First-principles data

Cu3Au-type HfRh3(111) surface, 11.2 Å slab; PBEsol; calculated bandgap 0.00 eV [experiment: bulk HfRh3 (Cu3Au type, Pm-3m): band gap 0 eV (a metal, no gap)]
cubic SnSe2(001) surface (space group Fd-3m), 5.5 Å slab; HSE06@PBE; calculated bandgap 1.39 eV [experiment: bulk SnSe2 (trigonal, P-3m1): band gap 0.97 eV]
orthorhombic Cs3OCl(010) surface (space group Pnma), 9.0 Å slab; PBE; calculated bandgap 1.16 eV
cubic diamond (C), (111) surface plane, 16.4-Å-thick slab passivated with hydrogen; HSE06; calculated bandgap 3.24 eV [experiment: bulk C (diamond, Fd-3m): band gap 5.5 eV (300 K)]
zinc-blende InP(110) surface, 4.2 Å slab; r2SCAN; calculated bandgap 2.09 eV [experiment: bulk InP (zinc blende, F-43m): band gap 1.34 eV (300 K)]
stishovite (SiO2) (space group P42/mnm), (100) surface plane, 6.3 Å slab; LAK; calculated bandgap 5.60 eV [experiment: bulk SiO2 (P42/mnm): optical gap 8.75 eV (single crystal, 290 K, optical absorption threshold)]
orthorhombic ordered Sn0.5Ge0.5Se (space group Pmc21), 2D sheet, layer count 5; rSCAN (remark: doubtful: so small a gap may close between the k-points); calculated bandgap 0.08 eV
beta-Ge3N4 (space group P63/m), (0001) surface, 7.7 Å film; LDA; calculated bandgap 0.96 eV